DFT results

ε-Ag3Sn (space group No. 59) was studied in PBE, where its density of states within about 0.4 eV of the Fermi level equals 0.286 states/eV per atom.
Within PBE, a neutral Ru-on-Bi antisite defect in BiRuO3 (space group No. 161) (30-atom cell) is found to have a mean outward shift of the defect site's first shell of neighbours of -0.186 Å and a largest shift of a host atom of 0.420 Å.
The (11-20) surface of YAlO3 (space group R-3c) (5.3 Å film) was studied in LDA (remark: doubtful: it includes the strain energy of another functional's geometry), where its surface energy equals 1.60 J/m2.
Within LDA (VWN), a sheet of CdCl2 (space group R-3m) (1 layer) is found to have a theoretical smallest direct gap of 3.699 eV. Experimentally, bulk CdCl2 (R-3m) has a band gap of 6.4 eV (single crystal, near-normal-incidence reflectance).
ScSbSeTe2 (space group No. 160) was studied in LDA (remark: without LO-TO splitting), where its highest zone-center phonon frequency equals 254 cm-1.
Within r2SCAN+D3(BJ), TaW2ZrSe6S2 (space group No. 6) is found to have a density of states within about 0.4 eV of the Fermi level of 0.441 states/eV per atom and an energy of mixing from TaW2ZrS8 and TaW2ZrSe8 in the Pmm2 structure of 11.61 meV/atom.
A film with its surfaces parallel to the (110) planes of GaN (about 10 Å thick, with In for the outermost Ga) was studied in HSE06@PBE, where its theoretical smallest direct gap equals 1.158 eV.
Within r²SCAN, antiferrodistortive SrTiO3 (100) (8.3 Å film) (remark: doubtful: it includes the strain energy of another functional's geometry) is found to have a surface energy of 1.21 J/m2.
CaMgS2 (11-20) (space group No. 166) (7.7 Å film) was studied in HSE06@PBE, where its theoretical band gap equals 3.31 eV.
Hf2ZrSi3N8 (space group No. 1) was studied in PET-OMAD-S (machine-learned potential), where its bulk modulus equals 150 GPa.
Within PBE, C40 TaSi2 (remark: doubtful: it includes the strain energy of another functional's geometry) is found to have a formation energy of -0.47 eV/atom. Experiment gives it a formation enthalpy of -28 kcal/mol, or -0.405 eV/atom (approximate value).
HfSiC2 (11-20) (space group No. 160) (9.9 Å film) was studied in PET-MAD-S 1.6 (machine-learned potential), where its surface energy equals 1.53 J/m2.
P on the As site in zinc-blende AlAs (space group No. 216) (1 in 16) was studied in HSE06@PBE, where its theoretical widest gap near the Fermi level equals 2.100 eV and its theoretical gap between filled and empty levels equals 2.100 eV. Measurements on undoped AlAs (F-43m) find a band gap of 2.16 eV.
Within mBJ, Zn substituting for Ag in Ag2O (space group P42/nnm) (under -0.8% of biaxial strain in the (001) plane, 1 in 16) is found to have a theoretical widest gap near the Fermi level of 0.439 eV and a theoretical gap between filled and empty levels of 0.000 eV. Measurements on undoped Ag2O (Pn-3m) find a band gap of 1.4 eV.
Within PBE, HfTiGeSi3 (100) (space group No. 5) (6.5 Å film) is found to have a work function of 4.11 eV.
Al4AsP3 (space group No. 6) was studied in PET-OMAD-S (machine-learned potential), where its shear modulus (Hill average) equals 34.95 GPa, its Young's modulus (Hill average) equals 90.03 GPa, its highest zone-centre vibration of the computed cell equals 436.9 cm⁻¹, its energy of mixing from AlP and AlAs in the R-3m structure equals 10.95 meV/atom, its Poisson's ratio (Hill average) equals 0.288 and its Vickers hardness (empirical estimate) equals 5.278 GPa.
Within PBE+D3(BJ), In5P2As3 (11-20) (space group No. 160) (6.5 Å film) is found to have an electron affinity of 4.28 eV.
Within vdW-DF-cx, m-ZrO2 (010) (7.8 Å film) is found to have an electron affinity of 1.26 eV. Experimentally, ZrO2 (phase not stated) has an electron affinity of 2.5 eV.
Within PET-OMat-S (machine-learned potential), Sc2InAlN4 (010) (space group No. 12) (6.4 Å film) is found to have a surface energy of 1.88 J/m2.
Within MACE-MPA-0 (machine-learned potential), In on the Si site (6-fold site) in Ge2SiN4 (space group No. 160) (1 in 4) is found to have a substitution energy of 3.85 eV.
hcp Co (0001) (6.0 Å film) was studied in PBE, where its net magnetic moment equals 1.73 μB/atom.
HfTiO4 (space group No. 18) was studied in HSE06, where its theoretical widest gap near the Fermi level equals 4.246 eV and its theoretical gap between filled and empty levels equals 4.246 eV. In experiments on HfTiO4 (orthorhombic, Pbcn), the optical gap is 3.42 eV (film, annealed, indirect allowed transition, XPS Hf:Ti 0.38:0.62, optical absorption).
Within PBEsol, BaSrTiSnO6 (space group No. 47) is found to have a mean distance from Sr to its 12 nearest neighbours of 2.824 Å.
Within LDA, an atomically thin sheet of Mo3S4Se2 is found to have a theoretical widest gap near the Fermi level of 1.602 eV and a theoretical gap between filled and empty levels of 1.602 eV.